DFT results

At the HSE06@PBE level, the (11-20) surface of InAl3N4 (space group P3m1) (8.0 Å film) shows an ionisation energy of 6.1 eV.
At the SevenNet-l3i5 (machine-learned potential) level, a (010)-oriented surface of N1 Ti1 Zr1 (space group Cmmm) (thickness t = 7.7 Å) shows a surface energy σ of 1.5 J/m².
At the WC level, Ge5 Sn1 (space group Imm2) (remark: doubtful) shows a density of states within about 0.2 eV of the Fermi energy of 0.025 states/eV per atom.
According to GGA-PBE, a (11-20)-oriented surface of ordered FeSe$_{0.5}$Te$_{0.5}$ (space group P-6m2) (thickness t = 8.0 Å) has a magnetic moment of 1.6 μB per atom.
According to r²SCAN, a neutral Si-on-Co antisite (site 2 of 2) in Co3NiSi8 (space group I4/mmm) (24-atom cell, from the pure elements) (remark: doubtful: it includes the strain energy of another functional's geometry) has an E$_{form}$ of 2.9 eV.
According to HSE06@PBE, a (0001)-oriented surface of α-Ga$_2$O$_3$ (thickness t = 9.0 Å) has a calculated VBM–CBM gap of 4.6 eV. Experiment gives bulk Ga2O3 (α, corundum, R-3c) a band gap of 5.1 eV.
At the r²SCAN level, a (110)-oriented surface of full-Heusler MnNi$_2$Sb (thickness t = 8.4 Å) shows a work function of 4.4 eV.
At the SCAN level, a neutral Mo-on-Te antisite (next to 3 W) in ordered W$_{0.5}$Mo$_{0.5}$Se$_{1.5}$Te$_{0.5}$ (space group P3m1) (36-atom supercell) shows a total spin moment per cell of 2 μ_B and a maximum site-projected spin moment of 1.297 μ_B.
According to GGA-PBEsol, a two-dimensional crystal of Pt3 S3 Se1 Te2 (remark: doubtful) has an ionisation energy of 4.9 eV.
According to GGA-PBEsol, InGa2P3 (space group Cm) has an a-axis length of 6.840 Å, a b of 11.83 Å and a unit cell dimension c of 3.939 Å.
At the GGA-PBE level, the neutral Mo vacancy (next to 4 Mo, 2 Ta and 2 Ti) in Mo4 Ta1 Ti1 (space group Amm2) (36-atom supercell) shows a density of states within about 0.4 eV of the Fermi energy of 0.783 states/eV per atom.
At the GGA-PBE level, As incorporated on the Se sublattice (next to 4 Pb and 2 Sn) in Pb1 Se5 Sn4 (space group I4/mmm) (with 20% arsenic) (remark: doubtful) shows a total spin moment per cell of 0.110 μ_B and a maximum site-projected spin moment of 0.046 μ_B.
At the GGA-PBEsol level, YTaO4 (space group P21/c) shows a mean atomic volume of 13 Å³ per atom. Measurements on YTaO4 (P2/c) find a volume of 12.21 Å³/atom (diffraction).
At the r²SCAN level, Pb incorporated on the Ga sublattice in Al1 B1 Ga1 In1 Sb4 (space group Cm) (1 out of 4) shows a density of states within about 0.4 eV of the Fermi energy of 0.114 states/eV per atom.
At the PET-OMat-S (machine-learned potential) level, a neutral Y-on-Ga antisite in YScGaN3 (space group P3m1) (24-atom cell, from the pure elements) shows an E$_{form}$ of -2.7 eV.
According to optB86b-vdW, the neutral Al vacancy in A15 V$_3$Al (32-atom host supercell, V-rich regime) (remark: doubtful: it includes the strain energy of another functional's geometry) has an E$_{form}$ of 3.2 eV.
At the PET-OMAD-S (machine-learned potential) level, the (010) surface of Al5InAs6 (space group Cm) (12.2 Å film) shows a surface energy σ of 0.8 J/m².
According to GGA-PBEsol, neutral Li at an interstitial site in Ir1 O5 W1 (space group Amm2) (28-atom supercell) has a density of states within about 0.4 eV of the Fermi energy of 0.280 states/eV per atom.
At the GGA-PBEsol level, the (001) surface of MgAg2 (space group Cmcm) (4.8 Å film) shows a surface energy σ of 0.9 J/m².
At the rev-vdW-DF2 level, a sheet of CrMnP2S6 (space group C2) (1 layer) shows a density of states within about 0.2 eV of the Fermi energy of 0.224 states/eV per atom, an electron spin polarization in an energy window around E$_F$ of -94.72 % and a maximum site-projected spin moment of 3.940 μ_B.
At the GGA-PBE level, Zr2SnGeO8 (space group I-42m) shows an effective mass of electrons of 0.41 m₀.
According to GGA-PBE, the (110) surface of Li2MgCd (space group Fm-3m) (9.5 Å film) has an average nearest-neighbor distance ⟨d$_{NN}$⟩ of 2.913 Å, a film thickness t from the outermost nuclear positions of 7.840 Å and a closest atom–atom distance of 2.906 Å.
At the optB86b-vdW level, a two-dimensional crystal of ordered In$_{0.5}$Ga$_{0.5}$S$_{0.5}$Se$_{0.5}$ (space group R3m) (3 ML) shows a conduction band minimum below the vacuum level of 4.9 eV.
At the rev-vdW-DF2 level, S incorporated on the Te sublattice (site 5 of 7) in Bi2 Ge1 Sb2 Te7 (space group P3m1) (1 out of 21) shows an a-axis length of 4.330 Å, a unit cell dimension c of 23.63 Å, a mean distance between the dopant and its 6 nearest neighbours of 2.974 Å and a volume change per atom of -1.011 %.